First-principles data

Task: estimate the DFT (LDA) result for BaIrPtO6 (P312) (-0.5% biaxial strain in the (0001) plane) (remark: doubtful).
Answer: V/N 14.5 Å^3/atom

Task: estimate the MACE-MPA-0 (machine-learned potential) result for calcium tin selenide (Ca₃SnSe₄) (P4/mmm).
Answer: ΔE_f -1.63 eV/atom

Q: What does MACE-MPA-0 (machine-learned potential) give for ordered MgGe₀.₅Si₀.₅O₃ (Cc) (under uniaxial strain of +1.2% in the [001] direction)?
A: The E_strained − E_unstrained is 0.850 meV/atom and the σ_uniaxial (tensile > 0) is 2.035 GPa.

Task: estimate the DFT (r2SCAN) result for potassium sodium manganese hydride (KNaMnH₆) (P4₂/mmc) (remark: doubtful: it includes the strain energy of another functional's geometry).
Answer: ΔE relative to the F4̄3m configuration 0.910 meV/atom

Task: estimate the r²SCAN+SOC result for infinite-layer YNiO₂ (P4/mmm) (remark: doubtful).
Answer: max. atomic spin moment m_s 0.829 Bohr magnetons

Q: What does DFT (PBEsol) give for lanthanum manganese silicide (LaMnSi) (P4/nmm)?
A: The ΔE_f is -0.52 eV/atom.

Task: estimate the rVV10 result for C₉H₁₄I₆N₂O₄ (P2₁).
Answer: mean distance between the I site and its first-shell neighbors 2.218 Å

Task: estimate the PET-OMAD-S (machine-learned potential) result for lead mercury selenide (PbHgSe₂) (P3m1).
Answer: V/N 29.0 Å^3/atom

Task: estimate the DFT (LDA) result for Ga₄CO₄ (Cmc2₁) (remark: doubtful).
Answer: hole effective mass (harmonic mean over directions) 2.693 m0

Q: What does WC give for O3-NaRhO2 (R-3m) (remark: doubtful: it includes the strain energy of another functional's geometry)?
A: The ΔE_f is -1.14 eV/atom.

Q: What does rVV10 give for C₆H₁₄N₄O₆ (P2₁/c) (biaxial ε_∥ = +1.5%, (100) plane)?
A: The calculated smallest valence-to-conduction band gap at the same k-point is 2.989 eV.

Q: What does PET-MAD-S 1.6 (machine-learned potential) give for coesite (SiO₂) (biaxial ε_∥ = +1.6%, (010) plane)?
A: The V/N is 11.7 Å^3/atom.
In the lab, unstrained SiO2 (C2/c) shows a volume of 11.39 Å³/atom (diffraction).

Task: estimate the DFT (PBEsol) result for the Co-Ni-Al compound CoNi₅Al₂ (I4/mmm).
Answer: net magnetization 0.32 μ_B/atom

Task: estimate the LDA (VWN) result for the Co-Ag-Al compound CoAg₆Al (P4/mmm).
Answer: electronic DOS in a window of about ±0.4 eV centered on the Fermi energy 0.629 states/eV per atom and max. atomic spin moment m_s 1.595 Bohr magnetons

Task: estimate the PET-OMat-S (machine-learned potential) result for the Ca-Cr-Rh compound CaCrRh₂ (P4/mmm).
Answer: compression modulus 115 GPa

Task: estimate the hybrid DFT (HSE06) result for HfTi₃C₃Si (R3m) (under uniaxial strain of +0.5% in the [0001] direction).
Answer: V/N 12.2 Å^3/atom

Task: estimate the mBEEF result for the Yb-Co-Ga compound YbCo₂Ga₂ (I4/mmm) (biaxial ε_∥ = -2%, (001) plane).
Answer: electronic DOS in a window of about ±0.2 eV centered on the Fermi energy 0.565 states/eV per atom, E_strained − E_unstrained 8.458 meV/atom and average in-plane stress (tensile positive) -2.416 GPa

Q: What does PET-OMat-S (machine-learned potential) give for Si₄Ge₇C₅ (Pm)?
A: The ΔE_f is 0.52 eV/atom.

Q: What does HSE06+D3(BJ) give for P₂S₂Se (R3̄m)?
A: The calculated E_gap is 0.59 eV.

Task: estimate the SOGGA result for ordered Zn₀.₂Hg₀.₈Se₀.₄Te₀.₆ (I4̄m2) (biaxial ε_∥ = +0.5%, (001) plane).
Answer: E_strained − E_unstrained 0.194 meV/atom and average in-plane stress (tensile positive) 0.217 GPa

Q: What does PET-OMat-S (machine-learned potential) give for gold silicide (Au₂Si) (Fm3̄m)?
A: The ΔE_f is -0.01 eV/atom.

Task: estimate the DFT (PBEsol) result for molybdenum manganese iridium germanide (MoMnIrGe) (F4̄3m) (remark: doubtful).
Answer: electronic DOS in a window of about ±0.2 eV centered on the Fermi energy 0.334 states/eV per atom, mean magnitude of the group velocity on the Fermi surface 3.403 10⁵ m/s, degree of spin polarisation around E_F 45.34 %, Hill-averaged shear modulus G_H 100.1 GPa, modulus of elasticity (Hill average) 264.6 GPa and elastic stiffness constant C11 349.5 GPa

Q: What does PET-OMAD-S (machine-learned potential) give for RbLiZnTe2 (I-4m2) (on the lattice of KLiZnTe2)?
A: The elastic stiffness constant C44 is 13.42 GPa, the ν_H is 0.268, the longitudinal sound speed in the polycrystalline material is 3.070 km s⁻¹, the transverse sound velocity v_t of the polycrystalline aggregate is 1.728 km s⁻¹ and the θ_D from the mean sound velocity is 189.5 K.

Task: estimate the GW (G0W0@PBEsol) result for lead aluminum oxide (Pb₂Al₂O₅) (Immm).
Answer: calculated smallest valence-to-conduction band gap at the same k-point 3.590 eV